| Crystal | Symmetry | Theory | Volume [Å³ per atom] | observed |
|---|---|---|---|---|
| Br₂Ni | R-3m | r²SCAN+rVV10 | 23.3 | volume 24.21 Å³/atom (diffraction) |
| Mo₅Se₃Te₇ | Cm | r²SCAN+rVV10 | 24.5 | - |